First-principles data

| Crystal | Symmetry | Case | Method | Remark | Result | measured |
|---|---|---|---|---|---|---|
| Ni₅Pd₂(110) | Ibam, no. 72 | - | RPBE | - | DFT-RPBE adsorption energy E_ads of H -0.28 eV; E_ads of OH (RPBE) 0.02 eV; H adsorption energy minus OH adsorption energy (RPBE) -0.30 eV | - |
| Fe₂O₁₁Pb₈ | P4/nnc, no. 126 | - | hybrid DFT (HSE06) | - | computed band gap 2.63 eV | - |
| Bi2TeS2 | Pnma | - | hybrid DFT (HSE06) | - | computed band gap 0.95 eV | - |
| Au₂Hg₂Pd₄Sb(010) | Cmmm, no. 65 | - | DFT (r2SCAN) | - | workfunction 4.58 eV | - |
| As₂Ca₂SZn₂ | R3̄m, no. 166 | - | G0W0 with spin-orbit coupling | - | computed band gap 1.86 eV | - |
| cerium monosilicide | Pnma, no. 62 | - | DFT (r2SCAN) | the magnetic order is undecided | largest local moment 1.09 Bohr magnetons; magnetization 0.35 T; abs((N_↑ − N_↓)/(N_↑ + N_↓)) at EF 16 %; E(lowest non-FM order) − E(FM) -2 meV per magnetic atom | saturation moment per atom = 0.875 μB (orthorhombic FeB-type, single crystal) |
| Cr3C2 | Pnma | dilute O solute | DFT (r2SCAN) | - | solution energy of O on the C site -1.93 eV; E_sol(O_C) at the solubility limit 2.13 eV; volume change per O atom substituting for C 4.1 Å^3 | - |
| C₆Ga₅TeTi₁₂ | P6̄m2, no. 187 | - | DFT-PBEsol | - | net spin moment 0.00 μ_B/atom | - |
| FeSn2 | I4/mcm | - | DFT (r2SCAN) | - | atomic volume 19.3 Å³ per atom | volume = 18.97 Å³/atom (diffraction) |
| palladium(II) fluoride | Pa3̄, no. 205 | - | r2SCAN0 | - | computed band gap 4.67 eV | - |
| Mg2CdTeSe2 | Cmc21 | - | r2SCAN+rVV10 | - | density ρ 4.29 g/cm^3; energy relative to competing phases 55 meV/atom; atomization energy per atom 3.23 eV atom⁻¹ | - |
| AlCa₃O₃₂V₁₂ | P1, no. 1 | - | hybrid DFT (HSE06) | the magnetic order is undecided | net spin moment 0.10 μ_B/atom | - |
| HfTa2C2 | Immm | (011) surface | DFT (r2SCAN) | - | workfunction 3.91 eV | - |
| TiS | P-6m2 | (11-20) surface, slab: large | DFT (r2SCAN) | - | Ead of Cl using r²SCAN -2.70 eV; OH adsorption energy (r2SCAN) -2.39 eV; ΔE(Cl*) − ΔE(OH*) computed with r2SCAN -0.31 eV | - |
| MgHg2CdTe4 | I-42m | - | hybrid DFT (HSE06) | - | computed band gap 1.11 eV | - |
| B₂CHfTa | R3m, no. 160 | - | DFT (r2SCAN) | - | incompressibility 284 GPa | - |
| silicon | P4₁2₁2, no. 92 | - | r2SCAN+rVV10 | - | net spin moment 0.00 μ_B/atom | - |
| B₆CrDy₅O₁₈ | P3̄, no. 147 | - | DFT (r2SCAN) | - | incompressibility 160 GPa | - |
| As₄Ba₂Sn | I4̄2d, no. 122 | - | DFT (r2SCAN) | - | density ρ 5.09 g/cm^3; energy relative to competing phases 58 meV/atom; atomization energy per atom 3.50 eV atom⁻¹ | - |
| Al₃GaPd₄ | R3, no. 146 | - | DFT (r2SCAN) | - | net spin moment 0.00 μ_B/atom | - |
| Mg₃NiO₄ | Cm, no. 8 | - | r2SCAN+U | - | atomic volume 11.9 Å³ per atom | - |
| LiTcP | P4/nmm | - | DFT-PBEsol | - | net spin moment 0.00 μ_B/atom | - |
| Cu₃S₄Sn | I4̄2m, no. 121 | - | DFT (r2SCAN) | - | density ρ 4.73 g/cm^3; energy relative to competing phases -18 meV/atom; atomization energy per atom 3.78 eV atom⁻¹; DOS at EF 0.48 per eV per atom | density = 4.645 g/cm³ (tetragonal, calculated from X-ray cell) |
| Sn4Se3S | R3m | - | hybrid DFT (HSE06) | - | atomic volume 28.4 Å³ per atom | - |
| CMgNb₂O₂ | P3̄m1, no. 164 | - | DFT (r2SCAN) | - | density ρ 6.47 g/cm^3; energy relative to competing phases 157 meV/atom; atomization energy per atom 6.48 eV atom⁻¹; DOS at EF 0.15 per eV per atom | - |
| Ag₂Al₄Ti₃ | I4/mmm, no. 139 | - | DFT (r2SCAN) | - | heat of formation -0.32 eV atom⁻¹ | - |
| C₃₂Ti₃₁Y | Pm3̄m, no. 221 | - | DFT (r2SCAN) | - | incompressibility 256 GPa | - |
| half-Heusler CuMgSb | F4̄3m, no. 216 | - | DFT (r2SCAN) | - | shear modulus 44 GPa; Young's modulus 110 GPa | - |
| Sc15Ru8Pt8Si | F-43m | (211) surface | DFT (r2SCAN) | - | surface energy 2.01 J/m² | - |
| GeO₁₂Sr₄Ti₃(111) | P4/mmm, no. 123 | - | DFT (r2SCAN) | - | surface energy 1.19 J/m² | - |
| MgO₆PbTe | P3̄1c, no. 163 | - | hybrid DFT (HSE06) | - | computed smallest valence-to-conduction band separation at the same k-point 1.82 eV | - |
| B₂NbTi | Cmcm, no. 63 | - | DFT (r2SCAN) | - | atomic volume 11.0 Å³ per atom | - |